Calculated properties

At the PBEsol level, Ga2S2Te (I4_1md) ((110) plane strained biaxially by +0.75%) shows a theoretical lowest direct bandgap of 2.033 eV.

At the DD-RSH-CAM level, InLuO8V2 (I-4) shows a theoretical lowest direct bandgap of 4.587 eV.

According to PBE0, InNaTe2 (P-3m1) has a theoretical lowest direct bandgap of 2.093 eV.

At the HSE06 level, n = 2 Ruddlesden–Popper O7Sr3Ti2 shows a theoretical lowest direct bandgap of 3.765 eV.

According to HISS, Se2SnTe2Zn2 (P2) (under 2 GPa) has a theoretical lowest direct bandgap of 0.924 eV.

According to HSE06, CdMgTe2 (P-4m2) (under 1.5 GPa) has a theoretical lowest direct bandgap of 2.442 eV.

At the TASK level, AgInO8Se2 (C2/m) shows a theoretical lowest direct bandgap of 2.253 eV.

At the r2SCAN level, B2NP (P-4m2) (-1% biaxial strain in the (001) plane) shows a theoretical lowest direct bandgap of 0.694 eV.

At the r²SCANh level, AlAsIn4Sb4 (Imm2) shows a theoretical lowest direct bandgap of 0.665 eV.

At the HSE06 level, AgAuCa2Te6Y2 (Amm2) ((001) plane strained biaxially by +1%) shows a theoretical lowest direct bandgap of 1.567 eV.

Measurements on AlN (F-43m) find a smallest direct gap of 5.93 eV (film, spectroscopic ellipsometry). At the DD-RSH-CAM level, AlN (F-43m) (uniaxial ε_[001] = +4.5%, ε⊥ = 0) shows a theoretical lowest direct bandgap of 5.729 eV.

According to HSE06, Mg2PbS2Se2Sn (Cm) (under uniaxial strain of +2% in the [001] direction) has a theoretical lowest direct bandgap of 1.913 eV.

At the HSE06 level, Al4As3Bi (Amm2) (at the lattice parameters of Ga4As3Bi) shows a theoretical lowest direct bandgap of 0.855 eV.

At the HSE06 level, AgCdNaSiTe4 (I-4) (at the lattice parameters of NaAgZnSiTe4) shows a theoretical lowest direct bandgap of 2.161 eV.

At the LDA level, Cd2SSe (P-4m2) (+1.5% biaxial strain in the (110) plane) shows a theoretical lowest direct bandgap of 0.527 eV.

At the HSE06 level, S2SeTeZn4 (Cm) shows a theoretical lowest direct bandgap of 1.688 eV.

At the LAK level, Al4AsNP2 (P-4m2) shows a theoretical lowest direct bandgap of 1.592 eV.

At the HSE06 level, RbKZn2Sb2 (P-3m1) shows a theoretical lowest direct bandgap of 1.175 eV.

According to PBEsol+D3(BJ), Cs3RbCu2P2 (Pm) (-3.6% biaxial strain in the (100) plane, other dimensions held) has a theoretical lowest direct bandgap of 0.879 eV.

Experimentally, Cu2GeHgS4 (high-temperature orthorhombic, Pmn21) has a band gap of 1.6 eV. According to PBE0, stannite Cu2GeHgS4 has a theoretical lowest direct bandgap of 1.766 eV.

At the MS2 level, MgSe4Te2Zn5 (P3m1) shows a theoretical lowest direct bandgap of 0.953 eV.

According to PBEsol, BiIn2O6Sb (Pmn2_1) (under uniaxial strain of +1% in the [001] direction) has a theoretical lowest direct bandgap of 1.990 eV.

At the DSH level, Hf3SSe5 (P3m1) shows a theoretical lowest direct bandgap of 2.202 eV.

According to HSE06, Pb4CdS3Se2 (R3m) has a theoretical lowest direct bandgap of 0.969 eV.

According to PBE0, Ga4C2SSe (I-4) has a theoretical lowest direct bandgap of 2.909 eV.

At the HSEsol level, In5Sb3SnTe (P1) (uniaxial ε_[010] = -3.6%, ε⊥ = 0) shows a theoretical lowest direct bandgap of 0.266 eV.

At the revPBE0 level, AsBa2KO5 (Immm) shows a theoretical lowest direct bandgap of 4.765 eV.

According to HSE06, Cs2SiGeH6 (Pm) (on the lattice of Rb2SiGeH6) has a theoretical lowest direct bandgap of 2.933 eV.

At the DD-r²SCANH level, Li2O4Rb2Sn (C2/m) shows a theoretical lowest direct bandgap of 6.193 eV.

At the SCAN0 level, RbK3Na4S4 (I4mm) (+3.6% shear strain between [100] and [001]) shows a theoretical lowest direct bandgap of 4.492 eV.

At the HISS level, stannite Cu2HgSiTe4 shows a theoretical lowest direct bandgap of 1.252 eV.

At the HLE17 level, AsB2P (P-4m2) (under 4 GPa) shows a theoretical lowest direct bandgap of 2.072 eV.